formula, symmetry, system, experiment, method, remark, result
perovskite KCoF3, Pm-3m, -, volume = 13.49 Å³/atom (diffraction), vdW-DF-cx, -, V/N 13.3 Å³/atom
Sn4As3, R-3m, -, -, BEEF-vdW, -, E_f -0.05 eV atom⁻¹
pyrochlore La2Hf2O7, Fd-3m, -, "La2Hf2O7 (Fd-3m): band gap = 5.6 eV (film, photoconductivity)", "r²SCAN, corrected for spin-orbit coupling", -, calculated band gap Eg 4.70 eV
BaFeSi4O10, P4/ncc, -, -, PBE, -, elastic constant C33 90.3 GPa; elastic constant C44 16.5 GPa; elastic constant C66 39.7 GPa
PrLuSe3, Cmcm, at the r2SCAN+rVV10 geometry, "band gap = 1.56 eV (powder, diffuse reflectance)", HISS, 4f levels left out, calculated band gap Eg 1.37 eV
TlAgTe2, I-4m2, -, volume = 29.23 Å³/atom (diffraction), PBEsol, -, V/N 27.8 Å³/atom
KCl, -, -, "C44 = 6.2 GPa (rock-salt, single crystal, 293 K)", LDA, -, elastic constant C33 59.4 GPa; elastic constant C44 6.4 GPa; elastic constant C66 6.4 GPa
δ-AuSn, P6_3/mmc, -, "a = 4.322, c = 5.523 Å (NiAs type, 298 K)", vdW-DF2, -, a-axis lattice constant 4.588 Å; unit cell dimension c 6.039 Å
rock-salt HfN, Fm-3m, -, volume = 11.53 Å³/atom (diffraction), r2SCAN, -, V/N 11.6 Å³/atom
Ce3Al, P6_3/mmc, -, volume = 29.27 Å³/atom (diffraction), PBE+D3, -, V/N 24.0 Å³/atom
CsSbSe2, P2_1/c, -, volume = 35.65 Å³/atom (diffraction), HSE06, -, V/N 37.6 Å³/atom
NaBO2, R-3c, -, formation enthalpy = -977 kJ/mol (298 K), BLYP, -, E_f -2.39 eV atom⁻¹
BaYb2CuO5, Pnma, -, volume = 13.28 Å³/atom (diffraction), PBE+D3, -, V/N 13.3 Å³/atom
triclinic CuWO4, -, -, "bulk modulus = 139 GPa (triclinic cuproscheelite, high-pressure powder x-ray diffraction)", r2SCAN, -, bulk modulus K 118 GPa
Zr2Co, I4/mcm, -, volume = 18.62 Å³/atom (diffraction), vdW-DF2, -, V/N 19.6 Å³/atom
Gd4GaSbS9, Aea2, -, -, r2SCAN, in its own antiferromagnetic order, net magnetic moment μ 0.00 μB/atom
tetragonal TlInSe2, -, -, -, "r²SCANh, Reuss's bound, as under hydrostatic pressure", -, bulk modulus K 28 GPa
K3Mo10O30, C2/m, -, volume = 14.08 Å³/atom (diffraction), r²SCAN+D3, -, V/N 13.9 Å³/atom
antifluorite Na2S, Fm-3m, -, C44 = 21.3 GPa (antifluorite), r²SCAN+D4, -, elastic constant C33 58.6 GPa; elastic constant C44 19.7 GPa; elastic constant C66 19.7 GPa
Sn2P2Se6, P21/c, -, "a = 6.808, b = 7.682, c = 11.667 Å (single crystal, 293 K, single-crystal X-ray diffraction, on the paper's own axes)", vdW-DF3-opt2, -, a-axis lattice constant 6.909 Å; unit cell dimension b 7.641 Å; unit cell dimension c 11.620 Å; unit cell parameter beta 124.61 degrees
C14 ZrAl2, -, -, "formation enthalpy = -40.8 kcal/mol, or -0.59 eV/atom (298 K)", HSE06+D3, -, E_f -0.65 eV atom⁻¹
PrNi5, P6/mmm, -, Debye temperature = 334 K (calorimetric), PBEsol, -, longitudinal wave velocity vl 5.35 km/s; transverse elastic wave velocity 2.81 km/s; Debye temperature 391 K
B2 RuAl, Pm-3m, -, -, rev-vdW-DF2, -, net magnetic moment μ 0.00 μB/atom
ThCr2Si2-type BaPd2As2, I4/mmm, -, "a = 4.489, c = 10.322 Å (ThCr2Si2-type tetragonal, single crystal, 300 K, powder X-ray diffraction)", r²SCAN0, -, a-axis lattice constant 4.498 Å; unit cell dimension c 10.270 Å